DFT results

crystal; space group; system; theory; remark; magnetic moment per atom [μ_B/atom]; experiment
Li2MgMn3O8; R-3m, rhombohedral; -1.6% biaxial strain in the (0001) plane; DFT (PBEsol); -; 0.64; Li2MgMn3O8 (P4332): net moment 0.643 μB/atom (roughly, at 1.8 K, by magnetisation measurements, on a polycrystal)
BaSrRu2O6; P4/mmm; -4.5% biaxial strain in the (001) plane; WC; doubtful; 0.15; -
spinel zinc manganese oxide; -; -; DFT (PBE); not the ground state; 1.14; -
MnZn; Pm-3m, cubic; +2% biaxial strain in the (110) plane; DFT (PBEsol); -; 1.42; -
MnVO4; Pmn21, orthorhombic; +4.5% shear strain between [100] and [001]; DFT (PBE); -; 0.67; -
CsAgMnF6; Imma, orthorhombic; -; r2SCAN meta-GGA; -; 0.39; -
TiPS4; -; sheet, on the lattice of CrPS4; DFT-LDA; -; 0.07; -
Cu2MnN2; P-3m1, trigonal; -; DFT (PBEsol); -; 0.55; -
GdCl3; P63/m; +2% uniaxial strain along [0001]; DFT (PBEsol); -; 1.75; unstrained GdCl3 (P63/m): saturation moment per atom 1.75 μB
Pb2FeN2; I4/mmm, tetragonal; -; TPSS; not the ground state; 0.64; -
CrP3O9 (chromium(III) metaphosphate); Cc, monoclinic; -; PBE+U; -; 0.00; -
L12 NiPt3; -; -3.6% biaxial strain in the (110) plane, other dimensions held; DFT (PBE); -; 0.00; -
InVSe4; P2/m, monoclinic; +4.5% shear strain between [001] and [010]; PBE+D3(BJ); -; 0.07; -
CaMnSnO4; Imma, orthorhombic; -; DFT (PBE); -; 0.71; -
VSe2 (vanadium(IV) selenide); R3m, rhombohedral; -; PBE+D3(BJ); -; 0.28; -
antiperovskite Fe3RhN; Pm-3m, cubic; -0.5% biaxial strain in the (001) plane; DFT (PBE); -; 1.80; unstrained Fe3RhN (Pm-3m): net moment 1.66 μB/atom (from the saturation magnetisation)
TiAl3-type VPd3; -; -; DFT (PBEsol); not the ground state; 0.09; -
Ta2Cr3Si; P63/mmc; -; DFT (PBE); -; 0.00; -
cubic nickel(II) chromite; -; -2.25% uniaxial strain along [001], other dimensions held; BLYP; -; 0.57; unstrained NiCr2O4 (spinel, Fd-3m): saturation moment per atom 0.043 μB
FeNi3; Cmmm, orthorhombic; -; PW91; -; 1.20; FeNi3 (Cu3Au type, Pm-3m): saturation moment per atom 1.2 μB (0 K, ordered state)
Ni3Au; Imm2; +0.5% biaxial strain in the (010) plane; DFT (PBEsol); -; 0.40; unstrained Ni0.75Au0.25 (alloy, Fm-3m): saturation moment per atom 0.32 μB (quenched solid solution, from saturation magnetisation extrapolated to 0 K)
Rb4K2Mn2O5; P42/mnm, tetragonal; -; PBE+U; -; 0.00; -
MnPdTi2O6; R3, rhombohedral; -; DFT (PBE); -; 0.48; -
Ti4Cu5Ni; P4/mmm, tetragonal; -; optB88-vdW; -; 0.23; -